DFT results

GaAlO3 in R-3 by PBE0@PBE => calculated band gap 6.26 eV [experiment: GaAlO3 (alloy, R-3c): band gap = 6.45 eV (film, XPS energy-loss onset)]
GaIn2P2As (100) in Imm2, 4.2 Å film by HSE06@PBE => calculated band gap 2.45 eV
CsCl-type KCl (110), 8.1 Å film by HSE06@PBE => calculated band gap 5.37 eV [experiment: bulk KCl (rocksalt, Fm-3m): band gap = 8.4 eV]
ZnH2SeO5 in C2/c by r²SCAN => calculated band gap 3.28 eV
4H-ZnS (11-20), 9.5 Å film by LDA => calculated band gap 2.47 eV [experiment: bulk ZnS (4H, P63mc): band gap = 3.85 eV]
wurtzite AlP in P63mc, (10-10) surface, 10.0 Å film by HSE06@PBE => calculated band gap 2.59 eV [experiment: bulk AlP (F-43m): band gap = 2.45 eV (300 K, indirect absorption edge)]
monoclinic As2Te3, 2D form, 1 layer by HSE06@PBE => calculated band gap 0.95 eV [experiment: bulk As2Te3 (C2/m): band gap = 0.43 eV]
Ga2In2P3As in Cmm2 by GW (G₀W₀@PBE) => calculated band gap 0.96 eV
GaCl2 (gallium chloride) in Pnna, (001) surface, 9.5 Å film by GLLB-SC => calculated band gap 5.54 eV
PbSnS2 (lead tin sulfide) in C2/m, (100) surface, 20.6 Å film by PBE => calculated band gap 0.63 eV [experiment: bulk PbSnS2 (Pnma): optical gap = 1.05 eV]
Hf2SnZrSi2O12 in C2 by PBE0 => calculated band gap 6.41 eV
orthorhombic antiperovskite Ca3NAs by HSE06 => calculated band gap 1.68 eV